## Sc5InSb2Te4 (P1)
SevenNet-l3i5 (machine-learned potential) results
enthalpy of formation: -1.0 eV/atom

## orthorhombic GdTe3 (gadolinium tritelluride) (Cmcm), freestanding sheet, 1-layer
HSE03 results
total magnetic moment per atom: 1.8 Bohr magnetons per atom

## HfCuGeSi (P4/nmm)
SevenNet-0 (machine-learned potential) results
min. optical phonon freq. at Γ (imag. as negative): 77.07 cm-1

## PtZnC4N4 (P42/mcm)
r2SCAN meta-GGA results
lattice parameter along the a axis: 5.353 Å
unit-cell parameter c: 13.46 Å
measured: a = 5.359, c = 13.455 Å (single crystal, 291 K, single-crystal X-ray diffraction)

## Cs2PtH4 (P42/mnm), (100) surface, 15.2 Å film
DFT-LDA results
ionization potential: 4.5 eV

## monoclinic barium tin sulfide (BaSn3S4) (Pm), Al incorporated on the Sn sublattice (site 3 of 3), substitution level 1/12
HSE06 hybrid DFT results
calculated widest band gap in the vicinity of the Fermi level: 0.458 eV
calculated energy of the lowest unoccupied state relative to the highest occupied state: 0.000 eV

## Rb2AgNiF6 (Fm-3m), (110) surface, 11.9 Å film
r2SCAN meta-GGA results
average nearest-neighbor distance ⟨dNN⟩: 2.126 Å
separation of the film's two opposite outermost atomic planes: 11.36 Å
minimum atomic pair distance r_min: 1.793 Å

## Cs2SeF2Cl4 (I4/mmm), Bi substituting for Se, 1 in 4
DFT-LDA results
remark: doubtful: the moment doesn't fit the electron count, so bands are partly filled on this k-mesh
total spin magnetic moment of the cell: 0.833 Bohr magnetons
highest spin magnetic moment among all atomic sites: 0.134 Bohr magnetons

## CrRh8 (I4/mmm), (110) surface, 11.3 Å film
DFT (PBEsol) results
workfunction: 5.0 eV

## rhombohedral Ba-Ca-Cu-Al compound BaCaCuAl (R3m)
DFT-LDA results
density of states within about 0.4 eV of the Fermi energy: 0.860 states/eV per atom

## tetragonal titanium nitride (Ti4N5) (I4/m)
HSE06 hybrid DFT results
remark: doubtful: it includes the strain energy of another functional's geometry
enthalpy of formation: -1.6 eV/atom

## orthorhombic tantalum boride (Ta3B4) (Immm), Mo incorporated on the Ta sublattice (12-fold site), substitution level 1/15
AM05 results
density of states within about 0.4 eV of the Fermi energy: 0.288 states/eV per atom

## (010)-oriented orthorhombic Co-Ni compound Co4Ni surface (Immm), t_film = 5.2 Å
r2SCAN meta-GGA results
total magnetic moment per atom: 1.7 Bohr magnetons per atom

## rhombohedral molybdenum nickel silicide (MoNi2Si3) (R3m), W incorporated on the Mo sublattice, substitution level 1/4
HSE12 results
density of states within about 0.4 eV of the Fermi energy: 0.251 states/eV per atom

## tetragonal Mn-Pd-Ni compound MnPd6Ni (P4/mmm), Li incorporated on the Pd sublattice (next to 2 Mn, 2 Ni and 8 Pd), substitution level 1/24
r2SCAN meta-GGA results
density of states within about 0.4 eV of the Fermi energy: 0.805 states/eV per atom
near-EF spin polarization: -35.19 %
total spin magnetic moment of the cell: 27.3 Bohr magnetons
highest spin magnetic moment among all atomic sites: 4.261 Bohr magnetons

## tetragonal ordered IrGa0.2Al0.8 (P4/mmm), neutral Ir vacancy (site 2 of 3), 40-atom supercell, referenced to the pure elements
MACE-MPA-0 (machine-learned potential) results
E_form: 1.6 eV

## tetragonal copper tin antimonide (CuSnSb2) (I-42d)
r2SCAN meta-GGA results
density of states within about 0.2 eV of the Fermi energy: 0.510 states/eV per atom

## (10-10)-oriented hexagonal Fe-Co-Pt compound FeCo4Pt surface (P6/mmm), t_film = 10.4 Å
DFT (PBEsol) results
surface energy per unit area: 2.6 J/m^2

## trigonal indium gallium aluminum antimonide (In2GaAl3Sb6) (P3m1), neutral Ga self-interstitial, 36-atom host supercell
MVS results
calculated widest band gap in the vicinity of the Fermi level: 1.135 eV
calculated energy of the lowest unoccupied state relative to the highest occupied state: 0.000 eV

## triclinic Ga2Al5P4As3 (P1), neutral Al vacancy (site 5 of 5), 28-atom host supercell
DFT-LDA results
remark: doubtful: the moment doesn't fit the electron count, so bands are partly filled on this k-mesh
total spin magnetic moment of the cell: 0.664 Bohr magnetons
highest spin magnetic moment among all atomic sites: 0.188 Bohr magnetons

## (001)-oriented cubic barium disilicide surface, t_film = 8.3 Å
r2SCAN meta-GGA results
calculated Eg: 0.0 eV
measured: bulk BaSi2 (orthorhombic): band gap 1.3 eV (polycrystal, resistivity vs temperature)

## (11-20)-oriented rhombohedral ordered InTe0.4Se0.2S0.4 surface (R-3m), t_film = 8.3 Å
rev-vdW-DF2 results
density of states within about 0.2 eV of the Fermi energy: 0.364 states/eV per atom

## (110)-oriented tetragonal Ca-Pd-Ag compound Ca4PdAg surface (P4/mcc), t_film = 10.4 Å
DFT (PBEsol) results
calculated Eg: 0.0 eV

## Ag4Sn2Se5 (C2/m), Bi substituting for Sn, 1 in 6
r2SCAN-L results
remark: doubtful: it includes the strain energy of another functional's geometry
ΔE_sub: -0.1 eV

## tetragonal AgCu2PSe4 (I-42m)
N12-SX results
calculated Eg^dir: 1.269 eV

## tetragonal Ti-Ta-Co compound Ti4TaCo5 (P4/mmm)
r2SCAN meta-GGA results
lattice parameter along the a axis: 3.008 Å
unit-cell parameter c: 15.01 Å
mass density: 8.157 g/cm³
average nearest-neighbor distance ⟨dNN⟩: 2.595 Å
minimum atomic pair distance r_min: 2.584 Å

## NbMoS3Se (Cm), Bi substituting for Se (next to 3 Mo), 1 in 6
HSE06+D3(BJ) results
remark: doubtful: the cell isn't fully relaxed
ΔE_sub: 1.8 eV

## Sc3As2 (Pnma)
DFT-LDA results
density of states within about 0.4 eV of the Fermi energy: 0.855 states/eV per atom

## W3Mo2S10, neutral S vacancy (site 4 of 5) in a sheet, 30-atom cell
BLYP results
EA: 4.3 eV

## tetragonal copper titanium telluride (Cu4TiTe4) (I-42m)
M06-SX results
calculated widest band gap in the vicinity of the Fermi level: 1.754 eV
calculated energy of the lowest unoccupied state relative to the highest occupied state: 1.754 eV

## tetragonal lanthanum vanadium nickel phosphide (LaVNiP2) (I-4m2)
PET-OMat-S (machine-learned potential) results
remark: without LO-TO splitting
top zone-centre optical mode: 402 cm-1

## NiTa2O6 (P42/mnm), Ag substituting for Ta, 25% Ag
HSE06 hybrid DFT results
remark: doubtful
calculated widest band gap in the vicinity of the Fermi level: 0.547 eV
calculated energy of the lowest unoccupied state relative to the highest occupied state: 0.547 eV
total spin magnetic moment of the cell: 2 Bohr magnetons
highest spin magnetic moment among all atomic sites: 0.938 Bohr magnetons